| formula | space group | case | observed | method | volume [Å³/atom] |
|---|---|---|---|---|---|
| AlGaN2 | R-3m | under 4 GPa pressure | - | r2SCAN | 8.7 |
| Zn5STe4 | R3m | - | - | vdW-DF-cx | 27.3 |
| SnGa2Rh2 | P-3m1 | - | - | r2SCAN+SOC | 16.9 |
| GaCd2CuO4 | I-42m | - | - | PBEsol | 13.7 |
| PbTa2 | I4/mmm | - | - | optB88-vdW | 20.2 |
| SnMgP2O8 | C2/m | -1.5% equibiaxial strain in (100) | - | PBEsol | 11.3 |
| CaSrGe2 | Amm2 | - | - | HSE06 | 27.0 |
| B5PAsSb3 | Imm2 | at 1 GPa | - | HSE06 | 15.5 |
| GaCuC4P4 | P-43m | - | - | PET-OMAD-S (machine-learned potential) | 29.4 |
| Al2Pt3Sr | P6/mmm | - | volume = 18.02 Å³/atom (293 K, diffraction) | PBEsol | 18.0 |
| IrLaAs | I4_1md | -1% equibiaxial strain in (100) | - | PET-MAD-S 1.6 (machine-learned potential) | 21.9 |
| aluminium selenide | Imm2 | - | Al2Se3 (Cc): volume = 24.63 Å³/atom (diffraction) | PET-MAD-S 1.6 (machine-learned potential) | 25.3 |